rVV10 predicts that PbS (Cmcm, No. 63) has a cell volume per atom of 27 Å^3/atom. As measured, PbS (Fm-3m) has a volume of 25.86 Å³/atom (120 K, diffraction).